Computed values

With GGA-PBEsol, we obtain for tetragonal Ag1 Co1 Cu3 (I4mm, tetragonal) a cell volume per atom of 12.3 Å³/atom. Calculations on a 2D sheet of S2 Se2 Si1 Sn1 (biaxially strained in plane by -1.2%) with HSE06@PBE (remark: doubtful) yield an E_vac − E_VBM of 5.96 eV. Calculations on monoclinic Al1 Ga1 O3 (Cm, monoclinic) with PBE+D3(BJ) yield a reciprocal of the direction-averaged inverse hole effective mass of 4.059 m_0. With PBE+D3(BJ), we obtain for SnGe (P63mc) (remark: doubtful: it includes the strain energy of another functional's geometry) an energy relative to the I-4m2 phase of -47.50 meV per atom. Calculations on rhombohedral Cd1 Mg1 O6 Zn4 (R3, rhombohedral) with CHGNet 0.3.0 (machine-learned potential) yield a c44 of 26.20 GPa, a Hill-averaged Poisson ratio of 0.386, a longitudinal wave speed cL in a polycrystal of 5.302 km s⁻¹, a transverse wave speed cT in a polycrystalline solid of 2.289 km s⁻¹ and a ΘD (elastic) of 326.8 K. Calculations on HfSn3O8 (P2) with GGA-PBEsol yield a formation energy of -2.22 eV atom⁻¹. Calculations on tetragonal Al1 In1 Sb2 (P-4m2, tetragonal) with BLYP yield an energy relative to the P3m1 phase of -9.18 meV per atom. Calculations on monoclinic As3 Cl3 Te2 W4 (Pm, monoclinic) with PBE+D3(BJ) yield a ρ_calc of 8.554 g cm⁻³, an average nearest-neighbor distance ⟨dNN⟩ of 2.558 Å, an a-axis lattice constant of 5.997 Å, a lattice parameter b of 3.250 Å, a c lattice constant of 13.25 Å and a β (conventional cell) of 96.45 degrees. When AuI (P42/ncm) is measured, the volume is 32.48 Å³/atom (diffraction). Calculations on AuI (P42/ncm) with vdW-DF-C09 yield a cell volume per atom of 30.4 Å³/atom. Calculations on ZrTiO4 (Cmmm) with GGA-PBE yield a maximum distance from O to its first-shell neighbors of 2.129 Å. Calculations on trigonal Mn2 S1 Se1 (P3m1, trigonal) with SCAN (remark: doubtful: it includes the strain energy of another functional's geometry) yield a formation energy of -0.89 eV atom⁻¹. Experimentally, Al0.5In0.5N (alloy, wurtzite, P63mc) has an optical gap of 2.56 eV (film, sputtered on sapphire, degenerate n-type 10^20-10^21 cm-3, Burstein-Moss shifted). With PBE+D3, we obtain for trigonal Al1 In1 N2 (P3m1, trigonal) (biaxially strained by -0.5% in the (0001) plane) a computed band gap of 0.90 eV. With GGA-PBEsol, we obtain for orthorhombic Hf3 O8 Zr1 (Cmmm, orthorhombic) a polycrystalline shear modulus in the Voigt-Reuss-Hill approximation of 100.9 GPa, a VRH Young's modulus of 262.3 GPa, a Hill-averaged Poisson ratio of 0.300, a longitudinal wave speed cL in a polycrystal of 6.514 km s⁻¹ and a transverse wave speed cT in a polycrystalline solid of 3.480 km s⁻¹. With HSE06@PBE, we obtain for cubic CsSnBr3 (Pm-3m) a computed band gap of 0.66 eV. In the lab, MnSeO4 (α, NiSO4 type, Cmcm) shows an ordered moment of 4.76 μB (for Mn, 5 K, neutron diffraction). With r²SCAN, we obtain for orthorhombic manganese(II) selenate (MnSeO4) (Cmcm, orthorhombic) (FM spin arrangement) a highest spin moment of any atom of 4.556 μB. With HSE, we obtain for cubic tantalum monoarsenide (TaAs) (F-43m, cubic) a computed band gap of 0.00 eV. Experiment gives unstrained Bi2Se2Te (alloy, R-3m) a band gap of 0.25 eV (ARPES at 10-80 K). Calculations on skippenite (Bi2Se2Te) (R-3m) (+1.6% uniaxial strain along [11-20], other dimensions held) with DFT-LDA yield a computed band gap of 0.40 eV. Calculations on CdSnSSe (P4/mmm) with MACE-MPA-0 (machine-learned potential) yield a formation energy of -0.42 eV atom⁻¹. With GGA-PBEsol, we obtain for tetragonal Mo2 O12 Te1 W1 (P4, tetragonal) (biaxially strained by -0.75% in the (100) plane) an E_strained − E_unstrained of 1.444 meV per atom and a mean in-plane stress (negative in compression) of -2.332 GPa. As measured, Mo6LiS8 (R-3) has a band gap of 0 eV (a metal, no gap). Calculations on Mo6LiS8 (R-3) with GFN1-xTB (tight binding) yield a computed band gap of 0.00 eV. With HSE, we obtain for hexagonal iron monoselenide a magnetic moment per atom of 1.98 μB per atom. With GGA-PBEsol, we obtain for orthorhombic C4 Nb3 Ta1 (Pmmm, orthorhombic) (keeping the TaNb3N4 lattice) a DOS within ~0.2 eV of EF of 0.323 states/eV per atom. With GFN1-xTB (tight binding), we obtain for monoclinic Ge1 Si4 (C2/m, monoclinic) (uniaxial strain ∥ [010]: +3%, transverse dimensions constant) a reciprocal of the direction-averaged inverse hole effective mass of 0.277 m_0, an E_strained − E_unstrained of 8.655 meV per atom and an applied uniaxial stress (σ > 0 for tension) of 3.962 GPa. Calculations on rhombohedral Al1 Ga2 In1 O6 (R3, rhombohedral) with SevenNet-0 (machine-learned potential) yield a c44 of 60.32 GPa, a Hill-averaged Poisson ratio of 0.324, a longitudinal wave speed cL in a polycrystal of 6.840 km s⁻¹, a transverse wave speed cT in a polycrystalline solid of 3.491 km s⁻¹ and a ΘD (elastic) of 531.9 K. With MACE-MPA-0 (machine-learned potential), we obtain for tetragonal titanium orthosilicate (TiSiO4) (P-421m, tetragonal) (keeping the GeSiO4 lattice) a bulk modulus of 302 GPa. Calculations on monoclinic Al4 Mg1 O8 Zn1 (Cm, monoclinic) (biaxially strained by +0.75% in the (001) plane) with rigid-ion Morse (force field) yield an E_strained − E_unstrained of 0.649 meV per atom and a mean in-plane stress (negative in compression) of 1.446 GPa. Calculations on B2NAs (P-3m1) with DFT-LDA yield a DOS within ~0.2 eV of EF of 0.100 states/eV per atom. Calculations on trigonal Na6 O1 S5 (P31m, trigonal) (biaxially strained by +3.6% in the (0001) plane) with GGA-PBEsol yield an E_strained − E_unstrained of 9.873 meV per atom and a mean in-plane stress (negative in compression) of 1.903 GPa. With GGA-PBE, we obtain for rhombohedral Li1 O2 P1 (R-3m, rhombohedral) a ΘD (elastic) of 664.3 K. Calculations on trigonal C6 Pb1 Si5 (P3m1, trigonal) (biaxially strained by -1.6% in the (10-10) plane) with GGA-PBEsol yield a c lattice constant of 15.50 Å, a ρ_calc of 5.200 g cm⁻³, an average nearest-neighbor distance ⟨dNN⟩ of 1.881 Å, a shortest C–neighbor distance in the first coordination shell of 1.809 Å, a maximum distance from C to its first-shell neighbors of 1.932 Å and an out-of-plane strain normal to (10-10) of 0.667 %. Calculations on Nb2Mo5 (Fmmm) (+2% uniaxial strain along [100], other dimensions held) with GGA-PBEsol yield an average nearest-neighbor distance ⟨dNN⟩ of 2.720 Å, a shortest Mo–neighbor distance in the first coordination shell of 2.695 Å and a maximum distance from Mo to its first-shell neighbors of 3.226 Å. Calculations on cubic As3 In4 P1 (P-43m, cubic) (uniaxial strain ∥ [001]: +2.25%, transverse dimensions constant) with CHGNet 0.3.0 (machine-learned potential) yield an E_strained − E_unstrained of 1.902 meV per atom and an applied uniaxial stress (σ > 0 for tension) of 0.962 GPa.